Simulation summary

Within DFT (r2SCAN), UNiOs (space group Imma) is found to have a volume of 15.8 Å³/atom.
Within r2SCAN+rVV10, Ta₂NiTe₃ (space group C2/m, no. 12) is found to have a volume of 23.4 Å³/atom.
Within r2SCAN+D4, AgBiF₅ (space group C2/c, no. 15) is found to have a volume of 17.5 Å³/atom.
Within DFT (PBE), BaIr₄B₄ (space group P4₂/n, no. 86) is found to have a volume of 13.6 Å³/atom.
CdHfF6 (space group R-3) was studied in r2SCAN+U, where its volume equals 17.2 Å³/atom.
scandium arsenate (space group Cmmm, no. 65) was studied in DFT (PBE), where its volume equals 10.9 Å³/atom.
Experiment gives TiP2S6 (Fdd2) a volume of 24.13 Å³/atom (diffraction). TiP2S6 (space group R3) was studied in DFT (r2SCAN), where its volume equals 23.4 Å³/atom.
trichloramine (space group Cmc2₁, no. 36) was studied in r2SCAN+D4, where its volume equals 24.2 Å³/atom.
Within DFT (r2SCAN), CoGa4 (space group I4/mmm) is found to have a volume of 16.7 Å³/atom.
BeGa3AsTe4 (space group P1) was studied in DFT (r2SCAN), where its volume equals 27.5 Å³/atom.
Within DFT (r2SCAN), Mn₅As₄ (space group P6₃/mcm, no. 193) is found to have a volume of 16.4 Å³/atom.
Experimentally, NaBe2(BO3)F2 (C2) has a volume of 10.66 Å³/atom (diffraction). sodium beryllium fluoroborate (space group P321, no. 150) was studied in DFT (r2SCAN), where its volume equals 11.2 Å³/atom.